According to DFT (PBEsol), gold has an elastic constant C44 of 35.22 GPa. In experiments on it, the C44 is 42 GPa (fcc, 298 K).
According to EAM (force field), TiCu [R-3m] (remark: doubtful: it relaxed to a cell whose proportions differ from the given one's by over 8%) has an elastic constant C44 of 32.58 GPa.
According to EAM (force field), ruthenium has an elastic constant C44 of 199.8 GPa, a Poisson's ratio (Hill average) of 0.316, a longitudinal speed of sound in a polycrystal of 7.611 km/s, a transverse speed of sound in a polycrystal of 3.946 km/s and an elastic Debye temperature of 551.1 K. Experiment gives it a C44 of 189.1 GPa, a Poisson's ratio of 0.25 (hcp, 298 K, annealed), a longitudinal speed of sound of 6728 m/s (polycrystal, 293 K), a transverse speed of sound of 3.668 km/s (polycrystal, 293 K) and a Debye temperature of 600 K (0 K).
According to DFT (PBE), α-calcium has an elastic constant C44 of 14.55 GPa, a Poisson's ratio (Hill average) of 0.293, a longitudinal speed of sound in a polycrystal of 4.264 km/s, a transverse speed of sound in a polycrystal of 2.308 km/s and an elastic Debye temperature of 220.4 K. Experimentally, it has a C44 of 14 GPa (single crystal), a Poisson's ratio of 0.31 (fcc, polycrystal, derived from measured elastic moduli), a longitudinal speed of sound of 4.39 km/s, a transverse speed of sound of 2210 m/s (fcc (A1), 348 K) and a Debye temperature of 230 K (fcc).
At the PET-OMat-S (machine-learned potential) level, Ge$_{2}$Si [#156] shows an elastic constant C44 of 44.37 GPa, a Poisson's ratio (Hill average) of 0.202, a Vickers hardness (empirical estimate) of 7.505 GPa, a longitudinal speed of sound in a polycrystal of 5.595 km/s, a transverse speed of sound in a polycrystal of 3.418 km/s and an elastic Debye temperature of 397.7 K.
According to SevenNet-0 (machine-learned potential), PtCoNiSi6 [#156] has an elastic constant C44 of 15.37 GPa.
At the SevenNet-l3i5 (machine-learned potential) level, Co$_{2}$Ag$_{2}$AlSb [#156] shows an elastic constant C44 of 17.47 GPa.
At the PET-OMat-S (machine-learned potential) level, LiSrGaP$_{2}$ [#119] shows an elastic constant C44 of 12.17 GPa, a Poisson's ratio (Hill average) of 0.288, a longitudinal speed of sound in a polycrystal of 4.851 km/s, a transverse speed of sound in a polycrystal of 2.647 km/s and an elastic Debye temperature of 323.6 K.
According to PET-OMat-S (machine-learned potential), Co$_{2}$Ni$_{2}$SiGe [#187] has an elastic constant C44 of 29.82 GPa, a Poisson's ratio (Hill average) of 0.407, a longitudinal speed of sound in a polycrystal of 5.546 km/s, a transverse speed of sound in a polycrystal of 2.198 km/s and an elastic Debye temperature of 330.8 K.
At the PET-OMat-S+D3(BJ) (machine-learned potential) level, NiClI [R3m] shows an elastic constant C44 of 11.98 GPa.
According to DFT (PBE), CsCl-type LiHg has an elastic constant C44 of 24.73 GPa, a Poisson's ratio (Hill average) of 0.273, a longitudinal speed of sound in a polycrystal of 2.460 km/s, a transverse speed of sound in a polycrystal of 1.375 km/s and an elastic Debye temperature of 172.2 K.
At the PET-OMat-S (machine-learned potential) level, Hf$_{3}$Si$_{3}$N$_{8}$ [#146] shows an elastic constant C44 of 85.25 GPa, a Poisson's ratio (Hill average) of 0.295, a longitudinal speed of sound in a polycrystal of 6.025 km/s, a transverse speed of sound in a polycrystal of 3.249 km/s and an elastic Debye temperature of 473.6 K.
At the PET-MAD-S 1.6 (machine-learned potential) level, Ga2AlP2As [P3m1] shows an elastic constant C44 of 40.00 GPa, a Poisson's ratio (Hill average) of 0.245, a Vickers hardness (empirical estimate) of 6.840 GPa, a longitudinal speed of sound in a polycrystal of 5.816 km/s, a transverse speed of sound in a polycrystal of 3.380 km/s and an elastic Debye temperature of 403.6 K.
According to DFT (PBEsol), Cu3Au-type La$_{3}$In has an elastic constant C44 of 26.78 GPa, a Poisson's ratio (Hill average) of 0.293, a longitudinal speed of sound in a polycrystal of 3.157 km/s, a transverse speed of sound in a polycrystal of 1.709 km/s and an elastic Debye temperature of 181.5 K.
According to r²SCAN+SOC, Cu3Au-type ZrIr$_{3}$ has an elastic constant C44 of 209.6 GPa, a Poisson's ratio (Hill average) of 0.263, a longitudinal speed of sound in a polycrystal of 5.306 km/s, a transverse speed of sound in a polycrystal of 3.010 km/s and an elastic Debye temperature of 399.9 K.
At the MACE-MPA-0 (machine-learned potential) level, SrTi3O6 [P4/mmm] shows an elastic constant C44 of 0.54 GPa and a Poisson's ratio (Hill average) of 0.429.
At the MACE-MPA-0+D3(BJ) (machine-learned potential) level, Li2TaNbO6 [R-3] shows an elastic constant C44 of 106.7 GPa.
At the PBE+D3(BJ) level, K [Fm-3m] shows an elastic constant C44 of 3.13 GPa.
At the PET-OMAD-S (machine-learned potential) level, Sn2CGe [P-4m2] shows an elastic constant C44 of 29.07 GPa, a Poisson's ratio (Hill average) of 0.332, a Vickers hardness (empirical estimate) of 4.441 GPa, a longitudinal speed of sound in a polycrystal of 4.337 km/s, a transverse speed of sound in a polycrystal of 2.176 km/s and an elastic Debye temperature of 261.2 K.
At the DFT (PBE) level, RuRhAgAl [#216] shows an elastic constant C44 of 97.29 GPa, a Drude plasma energy (mean over directions) of 4.246 eV, a resistivity times mean free path, ρλ (mean over directions) of 8.694 10⁻¹⁶ Ω m², a Poisson's ratio (Hill average) of 0.353, a longitudinal speed of sound in a polycrystal of 5.218 km/s and a transverse speed of sound in a polycrystal of 2.486 km/s.
According to MACE-MPA-0 (machine-learned potential), Ba$_{2}$SbNbO$_{6}$ [#123] has an elastic constant C44 of 43.99 GPa.
At the SevenNet-l3i5 (machine-learned potential) level, ZrCuP [#189] shows an elastic constant C44 of 64.02 GPa, a Poisson's ratio (Hill average) of 0.354, a longitudinal speed of sound in a polycrystal of 5.408 km/s, a transverse speed of sound in a polycrystal of 2.570 km/s and an elastic Debye temperature of 347.7 K.
According to PET-OMat-S (machine-learned potential), Pt$_{3}$PdFe$_{3}$ [#146] has an elastic constant C44 of 48.33 GPa, a Poisson's ratio (Hill average) of 0.351, a longitudinal speed of sound in a polycrystal of 4.258 km/s, a transverse speed of sound in a polycrystal of 2.040 km/s and an elastic Debye temperature of 281.5 K.
According to SevenNet-l3i5 (machine-learned potential), Zr$_{3}$Ge$_{3}$N$_{8}$ [#146] (remark: doubtful: it relaxed to a cell whose proportions differ from the given one's by over 8%) has an elastic constant C44 of 51.55 GPa, a Poisson's ratio (Hill average) of 0.295, a longitudinal speed of sound in a polycrystal of 5.938 km/s, a transverse speed of sound in a polycrystal of 3.204 km/s and an elastic Debye temperature of 454.1 K.
According to MACE-MPA-0+D3(BJ) (machine-learned potential), zirconium silicon sulfide [#129] has an elastic constant C44 of 110.5 GPa, a Poisson's ratio (Hill average) of 0.216, a longitudinal speed of sound in a polycrystal of 7.783 km/s, a transverse speed of sound in a polycrystal of 4.683 km/s and an elastic Debye temperature of 608.2 K.
At the DFT (PBE) level, InGa2As3 [P3m1] (remark: doubtful) shows an elastic constant C44 of 29.27 GPa, a Poisson's ratio (Hill average) of 0.268, a Vickers hardness (empirical estimate) of 4.573 GPa, a longitudinal speed of sound in a polycrystal of 4.305 km/s, a transverse speed of sound in a polycrystal of 2.424 km/s and an elastic Debye temperature of 272.0 K.
At the PET-OMAD-S (machine-learned potential) level, MgCd$_{2}$ZnS$_{4}$ [#156] shows an elastic constant C44 of 16.24 GPa, a Poisson's ratio (Hill average) of 0.357, a longitudinal speed of sound in a polycrystal of 4.647 km/s, a transverse speed of sound in a polycrystal of 2.194 km/s and an elastic Debye temperature of 259.3 K.
According to PET-OMat-S (machine-learned potential), scandium nitride [#186] (same cell size and shape as InN) has an elastic constant C44 of 59.85 GPa, a Poisson's ratio (Hill average) of 0.273, a longitudinal speed of sound in a polycrystal of 7.386 km/s, a transverse speed of sound in a polycrystal of 4.126 km/s and an elastic Debye temperature of 541.8 K. Measurements on unstrained ScN (Fm-3m) find a Debye temperature of 721 K.
According to EAM (force field), Mg$_{2}$Pd [#180] (remark: doubtful: it relaxed to a cell whose proportions differ from the given one's by over 8%) has an elastic constant C44 of 5.28 GPa, a Poisson's ratio (Hill average) of 0.407, a longitudinal speed of sound in a polycrystal of 4.260 km/s, a transverse speed of sound in a polycrystal of 1.690 km/s and an elastic Debye temperature of 208.4 K.
According to SevenNet-0 (machine-learned potential), TaSiC$_{2}$ [#156] has an elastic constant C44 of 54.70 GPa, a Poisson's ratio (Hill average) of 0.347, a longitudinal speed of sound in a polycrystal of 6.191 km/s, a transverse speed of sound in a polycrystal of 2.999 km/s and an elastic Debye temperature of 436.0 K.
At the SevenNet-l3i5 (machine-learned potential) level, Y2Sc2GaN5 [R3m] shows an elastic constant C44 of 91.38 GPa.
According to MACE-MPA-0 (machine-learned potential), TaNbCo$_{6}$ [#123] has an elastic constant C44 of 147.9 GPa.